First-principles data

DFT-PBEsol gives TiWSn₄ (space group Fdd2, no. 43) ((001) biaxial strain, ε = +3%) a maximum distance from W to its first-shell neighbors of 2.969 Å and an ε_⊥ (normal to the (001) plane) of -2.005 %. PBE+D3(BJ) predicts that In3GaSe3S (space group P3m1) (-1.5% biaxial strain in the (0001) plane) (remark: without LO-TO splitting) has an ω_max(Γ) of 282 cm⁻¹. DFT-r2SCAN predicts that Ge₃SeTe₂ (space group C2/m, no. 12) (external pressure of 2 GPa) has a volume of 24.3 Å3/atom. GFN1-xTB (tight binding) gives alpha-titanium ((0001) biaxial strain, ε = -2.4%) a strain energy per atom of 17.78 meV/atom and a direction-averaged in-plane stress σ_ip (positive for tension) of -7.122 GPa. r2SCAN+rVV10+SOC gives WSiC₂ (space group P6₃mc, no. 186) a N(E) within ~0.2 eV of E_F of 0.321 states/eV per atom. GW (G0W0 from PBE) gives Li₄CaSe₂I₂ (space group P4/mmm, no. 123) a calculated minimum vertical band gap of 4.562 eV. MACE-MPA-0+D3(BJ) (machine-learned potential) predicts that Hf3ZrO8 (space group Amm2) has a volume of 11.2 Å3/atom. DFT-PBEsol predicts that MoTaSi₂ (space group Pmm2, no. 25) (external pressure of 2.5 GPa) has a N(E) within ~0.4 eV of E_F of 0.551 states/eV per atom. DFT-PBE gives Sr2HfSnO6 (space group P4/mmm) (at 8 GPa) a dilatation ΔV/V of -4.572 %. DFT-PBE gives B2 TiCu (space group Pm-3m) a total magnetic moment per atom of 0.45 Bohr magnetons per atom. As measured, In0.5Ga0.5Sb (alloy, F-43m) has a band gap of 0.34 eV. revPBE predicts that ordered In₀.₅Ga₀.₅Sb (space group P3m1, no. 156) has a calculated energy band gap of 0.00 eV. MACE-MPA-0+D3(BJ) (machine-learned potential) gives MgZnO2 (space group P3m1) (P3m1 order with 17% unlike pairs) a ΔE_f of -2.21 eV/atom. Experimentally, unstrained AgBr (phase not stated) has a smallest direct gap of 4.44 eV (4.2 K, exciton peak plus binding energy, optical absorption). GW (G0W0 from LDA) predicts that rock salt silver bromide (space group Fm-3m, no. 225) ((111) biaxial strain, ε = +0.5%) has a calculated minimum vertical band gap of 3.872 eV. DFT-PBEsol gives cadmium metasilicate (space group Imm2, no. 44) an effective mass of electrons of 0.28 mₑ. PBE+D3(BJ) gives SrAl2B2O7 (space group R32) a calculated minimum vertical band gap of 4.779 eV. DFT-PBE predicts that VNbC₂ (space group P4/mmm, no. 123) has a ΔE_f of -0.49 eV/atom. MACE-MPA-0 (machine-learned potential) gives Mn₅NiSnGe (space group Amm2, no. 38) (uniaxially strained by -1.5% along [001]) a strain energy per atom of 1.299 meV/atom and a stress along the uniaxial loading direction (positive for tension) of -2.047 GPa. DFT-PBEsol gives an isolated sheet of PTO (remark: doubtful: the cell may not be fully relaxed) an effective mass of electrons of 2.79 mₑ. EAM (force field) predicts that Cu₅Co₃ (space group Im-3m, no. 229) (remark: without LO-TO splitting) has an ω_max(Γ) of 277 cm⁻¹. In experiments on KBrF4 (I4/mcm), a = 6.1, c = 11.051 Å (single crystal, 100 K, single-crystal X-ray diffraction). DFT-r2SCAN gives potassium tetrafluorobromate (space group I4/mcm, no. 140) (remark: doubtful) a c of 11.06 Å. TPSS predicts that GeSO3 (space group P21/m) has an orientationally averaged effective hole mass (harmonic average) of 1.549 mₑ. DFT-PBE predicts that Sr₂PbZr₃O₉ (space group P4/mmm, no. 123) (external pressure of 4 GPa) has an orientationally averaged effective hole mass (harmonic average) of 1.574 mₑ. PET-OMat-S (machine-learned potential) predicts that K2AgSbCl6 (space group Fm-3m) has a volume of 30.6 Å3/atom. Experiment gives InGaP2 (alloy, F-43m) at ambient pressure a highest zone-centre phonon of 372 cm⁻¹ (infrared transmission). DFT-PBEsol gives CuPt-ordered InGaP2 (space group R3m) (at 3 GPa) (remark: without LO-TO splitting) an ω_max(Γ) of 370 cm⁻¹.